According to r²SCAN, orthorhombic dicalcium silicide (+1.8% shear, axes [100] and [010]) has a lowest zone-centre optic mode frequency (negative when imaginary) of 93.17 cm^-1. According to r²SCAN, tetragonal IrO2 (iridium oxide) [P4_2/mnm, tetragonal] has a lowest zone-centre optic mode frequency (negative when imaginary) of 179.4 cm^-1. At the PBE level, SnSi3Ge4 [P-43m] shows a lowest zone-centre optic mode frequency (negative when imaginary) of 74.64 cm^-1. According to SevenNet-l3i5 (machine-learned potential), tetragonal PbSi2Ge3 [I-4m2, tetragonal] has a lowest zone-centre optic mode frequency (negative when imaginary) of 59.58 cm^-1. According to PET-OMat-S (machine-learned potential), trigonal In3Ga2AlP6 [P3m1, trigonal] has a lowest zone-centre optic mode frequency (negative when imaginary) of 38.07 cm^-1. According to PET-MAD-S 1.6 (machine-learned potential), orthorhombic Sc2InAlN4 [Pmmm, orthorhombic] has a lowest zone-centre optic mode frequency (negative when imaginary) of -105.9 cm^-1. When LaAlO3 (R-3c) is measured, the refractive index is 2 (single crystal, at 611 nm). When LaAlO3 (perovskite, R-3c) is measured, the electronic permittivity is 4.51 (single crystal, FTIR reflectivity with factorized TO-LO fit). At the PBEsol level, LaAlO3 [Imma] shows a lowest zone-centre optic mode frequency (negative when imaginary) of 45.89 cm^-1, a mean clamped-ion dielectric constant of 4.756 and a static refractive index n(0) averaged over directions of 2.181. According to rigid-ion Morse (force field), trigonal Mg2ZnO3 [P-3m1, trigonal] (uniaxial strain ∥ [0001]: -3%, transverse dimensions constant) has a lowest zone-centre optic mode frequency (negative when imaginary) of 174.9 cm^-1. According to PBE, cubic Au2Bi [Fd-3m, cubic] (at p = 1 GPa) has a lowest zone-centre optic mode frequency (negative when imaginary) of 15.63 cm^-1. According to PET-MAD-S 1.6 (machine-learned potential), CuAu-type copper indium diselenide (at p = 0.5 GPa) has a lowest zone-centre optic mode frequency (negative when imaginary) of 52.37 cm^-1. According to PBE, orthorhombic LaLuAl2O6 [Imm2, orthorhombic] has a lowest zone-centre optic mode frequency (negative when imaginary) of -56.20 cm^-1, a mean clamped-ion dielectric constant of 4.410 and a static refractive index n(0) averaged over directions of 2.100. At the PBEsol level, trigonal Al2Mo [P-3m1, trigonal] shows a lowest zone-centre optic mode frequency (negative when imaginary) of 70.13 cm^-1.